First-principles data

formula & space group & system & functional & remark & result & experimental value \\
\hline
PdPtFe$_{2}$ & P4/mmm, tetragonal & spin polarisation off & RPBE & - & DOS near E$_{F}$ (about ±0.4 eV) 2.156 states/eV per atom & - \\
Al$_{5}$Ta & P6$_{3}$22, hexagonal & - & GGA-PBEsol & doubtful & DOS near E$_{F}$ (about ±0.4 eV) 0.460 states/eV per atom & - \\
Ni3O4 & Fd-3m & - & DFT-LDA & not the ground state; doubtful & DOS near E$_{F}$ (about ±0.4 eV) 0.590 states/eV per atom & - \\
Sn$_{3}$CuAu$_{2}$ & P6$_{3}$/mcm, hexagonal & (0001)-plane biaxial strain: +3% & GGA-PBE & - & DOS near E$_{F}$ (about ±0.4 eV) 0.401 states/eV per atom; strain energy 16.60 meV per atom; average in-plane stress (tensile positive) 3.515 GPa & - \\
PtBaP & P2$_{1}$3, cubic & under uniaxial strain of -1.5% in the [111] direction & vdW-DF-C09 & - & DOS near E$_{F}$ (about ±0.4 eV) 0.398 states/eV per atom & - \\
Pt$_{3}$TiSe$_{8}$ & C2/m, monoclinic & - & rev-vdW-DF2 & - & DOS near E$_{F}$ (about ±0.4 eV) 0.350 states/eV per atom & - \\
Mo$_{6}$WC$_{7}$ & P$\bar{6}$m2, hexagonal & - & WC & - & DOS near E$_{F}$ (about ±0.4 eV) 0.213 states/eV per atom & - \\
Pt$_{8}$Co$_{5}$Fe$_{3}$ & Amm2, orthorhombic & - & r²SCAN & - & DOS near E$_{F}$ (about ±0.4 eV) 0.695 states/eV per atom; spin polarization ratio near the Fermi energy -57.47 %; highest spin moment of any atom 3.289 μ_B & - \\
β-Fe$_{2}$PO$_{5}$ & - & - & GGA-PBEsol & - & DOS near E$_{F}$ (about ±0.4 eV) 0.533 states/eV per atom; highest spin moment of any atom 3.700 μ_B & Fe2PO5 (Pnma): ordered moment = 4.22 μB (for Fe, the larger of two iron sites, at 12.1 K) \\
Ga$_{6}$N$_{5}$P & P3m1, trigonal & - & GGA-PBEsol & - & DOS near E$_{F}$ (about ±0.4 eV) 0.051 states/eV per atom & - \\
Pd2Se3S & P21 & +1.5% biaxial strain in the (001) plane, other dimensions held & rev-vdW-DF2 & - & DOS near E$_{F}$ (about ±0.4 eV) 0.288 states/eV per atom; average in-plane stress (tensile positive) 2.912 GPa & - \\
PtCo$_{2}$VSi$_{2}$ & P2$_{1}$/m, monoclinic & - & GGA-PBE & - & DOS near E$_{F}$ (about ±0.4 eV) 0.870 states/eV per atom & - \\
AlB7N6Sb2 & Pm & - & PBE+D3(BJ) & - & DOS near E$_{F}$ (about ±0.4 eV) 0.134 states/eV per atom & - \\
Al$_{5}$InN$_{5}$Sb & P3m1, trigonal & - & rVV10 & - & DOS near E$_{F}$ (about ±0.4 eV) 0.128 states/eV per atom & - \\
LiInO & C2/m, monoclinic & at 8 GPa & rev-vdW-DF2 & - & DOS near E$_{F}$ (about ±0.4 eV) 0.143 states/eV per atom & - \\
Hf$_{7}$CN$_{6}$ & R$\bar{3}$m, rhombohedral & - & SCAN & - & DOS near E$_{F}$ (about ±0.4 eV) 0.276 states/eV per atom & - \\
Ni5Au7AgSn3 & Amm2 & - & GGA-PBEsol & - & DOS near E$_{F}$ (about ±0.4 eV) 0.640 states/eV per atom & - \\
Ga$_{7}$N$_{6}$As & R3m, rhombohedral & - & GGA-PBE & doubtful & DOS near E$_{F}$ (about ±0.4 eV) 0.118 states/eV per atom & - \\
Ni$_{4}$ZrAs$_{2}$ & P4$_{2}$/mnm, tetragonal & (001)-plane biaxial strain: -1% & DFT-LDA & - & DOS near E$_{F}$ (about ±0.4 eV) 0.712 states/eV per atom & - \\
Zr5CuPb3 & P63/mcm & - & GGA-PBEsol & - & DOS near E$_{F}$ (about ±0.4 eV) 0.766 states/eV per atom & - \\
Al$_{3}$Mo$_{5}$ & I4/mcm, tetragonal & - & DFT-LDA & - & DOS near E$_{F}$ (about ±0.4 eV) 0.584 states/eV per atom & - \\
InAg$_{2}$ & Pmm2, orthorhombic & (100)-plane biaxial strain: +1.2% & GGA-PBE & - & DOS near E$_{F}$ (about ±0.4 eV) 0.299 states/eV per atom; average in-plane stress (tensile positive) 1.187 GPa & - \\
Pd6Ge2Si & P-62m & P-62m order with 42% unlike pairs & DFT-LDA & - & DOS near E$_{F}$ (about ±0.4 eV) 0.234 states/eV per atom & - \\
Ag$_{3}$InO$_{2}$ & Cmme, orthorhombic & at 4 GPa & GGA-PBEsol & - & DOS near E$_{F}$ (about ±0.4 eV) 0.198 states/eV per atom & - \\
VMo$_{2}$WS$_{8}$ & Pmm2, orthorhombic & -2.25% (100) biaxial strain, out-of-plane dimension fixed & GFN1-xTB (tight binding) & - & DOS near E$_{F}$ (about ±0.4 eV) 0.424 states/eV per atom; strain energy 7.052 meV per atom; average in-plane stress (tensile positive) -3.285 GPa & - \\
ordered PdGe$_{0.125}$Si$_{0.875}$ & Cm, monoclinic & - & r²SCAN & - & DOS near E$_{F}$ (about ±0.4 eV) 0.255 states/eV per atom & - \\
NbSSe & P$\bar{6}$m2, hexagonal & under uniaxial strain of -1.5% in the [0001] direction & GGA-PBEsol & doubtful & DOS near E$_{F}$ (about ±0.4 eV) 0.693 states/eV per atom & - \\
Ti2CN & Cm & - & SCAN & - & DOS near E$_{F}$ (about ±0.4 eV) 0.296 states/eV per atom & - \\
Pd2LiBi & Fm-3m & - & DFT-LDA & - & DOS near E$_{F}$ (about ±0.4 eV) 0.446 states/eV per atom & - \\
Ni$_{3}$CoSi$_{8}$ & C2/m, monoclinic & uniaxially strained by +2% along [010], zero transverse strain & DFT-LDA & - & DOS near E$_{F}$ (about ±0.4 eV) 0.207 states/eV per atom; strain energy 4.226 meV per atom; σ (uniaxial, tension positive) 5.324 GPa & - \\
Mo4Se3Te5 & Pm & -2% biaxial strain in the (001) plane & PBE+D3(BJ) & - & DOS near E$_{F}$ (about ±0.4 eV) 0.333 states/eV per atom; strain energy 9.174 meV per atom; average in-plane stress (tensile positive) -3.224 GPa & - \\
ordered WGe$_{0.25}$Si$_{1.75}$ & Pm, monoclinic & - & GGA-PBE & - & DOS near E$_{F}$ (about ±0.4 eV) 0.153 states/eV per atom & - \\